hexagonal Rb3Sb (P63/mmc); PBEsol; elastic stiffness constant C44: 3.89 GPa; Poisson's ratio (Voigt–Reuss–Hill average): 0.294; aggregate compressional wave velocity VP: 2.352 km/s; vt (polycrystal): 1.269 km/s; θD from the mean sound velocity: 116.4 K
rhombohedral GaBAs₂ (R3m, No. 160), -1.5% biaxial strain in the (0001) plane; PBEsol; elastic stiffness constant C44: 55.32 GPa; strain energy Es: 5.987 meV per atom; average in-plane stress (tensile positive): -3.314 GPa; Poisson's ratio (Voigt–Reuss–Hill average): 0.243; aggregate compressional wave velocity VP: 5.828 km/s; vt (polycrystal): 3.395 km/s
TiPdGe (F-43m); rSCAN; elastic stiffness constant C44: 79.58 GPa; Poisson's ratio (Voigt–Reuss–Hill average): 0.334; aggregate compressional wave velocity VP: 5.534 km/s; vt (polycrystal): 2.762 km/s; θD from the mean sound velocity: 357.3 K
Al3PN2 (I-4m2); PET-OMat-S (machine-learned potential); elastic stiffness constant C44: 101.8 GPa; Poisson's ratio (Voigt–Reuss–Hill average): 0.275; hardness (Vickers, empirical estimate): 11.18 GPa; aggregate compressional wave velocity VP: 9.085 km/s; vt (polycrystal): 5.064 km/s; θD from the mean sound velocity: 706.4 K
trigonal MoTaC₂ (P3̄m1, No. 164); SevenNet-0 (machine-learned potential); elastic stiffness constant C44: 116.1 GPa; Poisson's ratio (Voigt–Reuss–Hill average): 0.334; aggregate compressional wave velocity VP: 6.388 km/s; vt (polycrystal): 3.192 km/s; θD from the mean sound velocity: 476.1 K
wurtzite AlN (P63mc), at 10 GPa; PET-OMAD-S (machine-learned potential); elastic stiffness constant C44: 106.1 GPa; Poisson's ratio (Voigt–Reuss–Hill average): 0.287; aggregate compressional wave velocity VP: 10.81 km/s; vt (polycrystal): 5.914 km/s; θD from the mean sound velocity: 911.6 K; vs experiment: AlN (P63mc) at ambient pressure: Poisson's ratio = 0.26; AlN (hexagonal, P63mc) at ambient pressure: C44 = 118 GPa (single crystal, 298 K); AlN (wurtzite, P63mc) at ambient pressure: longitudinal speed of sound = 11354 m/s, or 11.354 km/s, transverse speed of sound = 6333 m/s, Debye temperature = 1150 K
PtCuAl (P3m1); PET-OMat-S (machine-learned potential); elastic stiffness constant C44: 53.76 GPa; Poisson's ratio (Voigt–Reuss–Hill average): 0.348; aggregate compressional wave velocity VP: 4.347 km/s; vt (polycrystal): 2.097 km/s; θD from the mean sound velocity: 288.9 K
Ge5Sn (I-4m2); PET-OMAD-S (machine-learned potential); elastic stiffness constant C44: 38.07 GPa; Poisson's ratio (Voigt–Reuss–Hill average): 0.272; hardness (Vickers, empirical estimate): 4.684 GPa; aggregate compressional wave velocity VP: 4.281 km/s; vt (polycrystal): 2.395 km/s; θD from the mean sound velocity: 272.7 K
cubic Na (Im3̄m, No. 229); PBEsol; elastic stiffness constant C44: 6.26 GPa; Poisson's ratio (Voigt–Reuss–Hill average): 0.343; vs experiment: C44 = 4.19 GPa (single crystal, 299 K, low reliability), Poisson's ratio = 0.342 (bcc)
Rh2P (Fm-3m); PBEsol; elastic stiffness constant C44: 55.39 GPa; Poisson's ratio (Voigt–Reuss–Hill average): 0.333; aggregate compressional wave velocity VP: 6.351 km/s; vt (polycrystal): 3.178 km/s; θD from the mean sound velocity: 442.9 K
D019 AlTi₃, at 3 GPa; PBEsol; elastic stiffness constant C44: 62.08 GPa; Poisson's ratio (Voigt–Reuss–Hill average): 0.294; aggregate compressional wave velocity VP: 6.953 km/s; vt (polycrystal): 3.758 km/s; θD from the mean sound velocity: 498.5 K; vs experiment: AlTi3 (P63/mmc) at ambient pressure: C44 = 62.4 GPa, Poisson's ratio = 0.31 (polycrystal, 298 K), Debye temperature = 495 K (polycrystal, calorimetric, specific heat)
Au, at 12 GPa; PBEsol; elastic stiffness constant C44: 54.83 GPa; Poisson's ratio (Voigt–Reuss–Hill average): 0.431; aggregate compressional wave velocity VP: 3.759 km/s; vt (polycrystal): 1.312 km/s; θD from the mean sound velocity: 176.0 K; vs experiment: Au (Fm-3m) at ambient pressure: C44 = 43.6 GPa (single crystal, 298 K), Poisson's ratio = 0.42 (hard drawn), longitudinal speed of sound = 3240 m/s (293 K, hard drawn), transverse speed of sound = 1200 m/s, or 1.2 km/s (293 K, hard drawn); Au (fcc, Fm-3m) at ambient pressure: Debye temperature = 170 K
Ti2TaAl5 (P4/mmm); PET-OMAD-S (machine-learned potential); elastic stiffness constant C44: 89.44 GPa; Poisson's ratio (Voigt–Reuss–Hill average): 0.230; aggregate compressional wave velocity VP: 6.230 km/s; vt (polycrystal): 3.690 km/s; θD from the mean sound velocity: 485.8 K
tetragonal CuAlTi₂ (P4mm, No. 99); PET-OMat-S (machine-learned potential); elastic stiffness constant C44: 93.51 GPa; Poisson's ratio (Voigt–Reuss–Hill average): 0.294; aggregate compressional wave velocity VP: 6.117 km/s; vt (polycrystal): 3.304 km/s; θD from the mean sound velocity: 441.8 K
cubic SnAg₂Y (Fm3̄m, No. 225); LDA; elastic stiffness constant C44: 44.19 GPa; Poisson's ratio (Voigt–Reuss–Hill average): 0.401
tetragonal GaAl₂P₂As (I4̄m2, No. 119); GFN1-xTB (tight binding); elastic stiffness constant C44: 45.90 GPa; Poisson's ratio (Voigt–Reuss–Hill average): 0.281; hardness (Vickers, empirical estimate): 5.306 GPa; aggregate compressional wave velocity VP: 5.901 km/s; vt (polycrystal): 3.259 km/s; θD from the mean sound velocity: 387.1 K
hexagonal PtCu (P6̄m2, No. 187); PET-OMAD-S (machine-learned potential); elastic stiffness constant C44: 44.64 GPa; Poisson's ratio (Voigt–Reuss–Hill average): 0.342; aggregate compressional wave velocity VP: 4.316 km/s; vt (polycrystal): 2.115 km/s; θD from the mean sound velocity: 297.8 K; vs experiment: PtCu (R-3m): Debye temperature = 313.6 K (calorimetric, specific heat below 30 K)
tetragonal PdO (P42/mmc), at 15 GPa; PBEsol; elastic stiffness constant C44: 16.44 GPa; Poisson's ratio (Voigt–Reuss–Hill average): 0.446; aggregate compressional wave velocity VP: 5.678 km/s; vt (polycrystal): 1.769 km/s; θD from the mean sound velocity: 266.4 K
tetragonal W₂Mo (I4/mmm, No. 139), on the lattice of NbW2; PET-OMAD-S (machine-learned potential); elastic stiffness constant C44: 93.20 GPa; Poisson's ratio (Voigt–Reuss–Hill average): 0.321; aggregate compressional wave velocity VP: 4.860 km/s; vt (polycrystal): 2.495 km/s; θD from the mean sound velocity: 328.2 K
tetragonal Zn₂CdO₃ (I4̄m2, No. 119); PBEsol; elastic stiffness constant C44: 40.47 GPa; Poisson's ratio (Voigt–Reuss–Hill average): 0.398; aggregate compressional wave velocity VP: 5.250 km/s; vt (polycrystal): 2.161 km/s; θD from the mean sound velocity: 308.2 K
TiSnS4 (I-4); PET-OMAD-S (machine-learned potential); elastic stiffness constant C44: 13.13 GPa; Poisson's ratio (Voigt–Reuss–Hill average): 0.228; aggregate compressional wave velocity VP: 2.785 km/s; vt (polycrystal): 1.653 km/s; θD from the mean sound velocity: 184.8 K
VZr2N3 (I4/mmm); MACE-MPA-0 (machine-learned potential) (remark: not the ground state); elastic stiffness constant C44: 88.37 GPa; Poisson's ratio (Voigt–Reuss–Hill average): 0.299; aggregate compressional wave velocity VP: 7.576 km/s; vt (polycrystal): 4.057 km/s; θD from the mean sound velocity: 599.8 K
NiAl3 (P-6m2); PET-OMAD-S (machine-learned potential); elastic stiffness constant C44: 31.91 GPa; Poisson's ratio (Voigt–Reuss–Hill average): 0.350; aggregate compressional wave velocity VP: 6.191 km/s; vt (polycrystal): 2.977 km/s; θD from the mean sound velocity: 411.7 K
tetragonal ordered AlP₀.₂₅As₀.₇₅ (I4̄2m, No. 121); PET-OMAD-S (machine-learned potential); elastic stiffness constant C44: 49.12 GPa; Poisson's ratio (Voigt–Reuss–Hill average): 0.276; hardness (Vickers, empirical estimate): 5.640 GPa; aggregate compressional wave velocity VP: 5.963 km/s; vt (polycrystal): 3.317 km/s; θD from the mean sound velocity: 391.1 K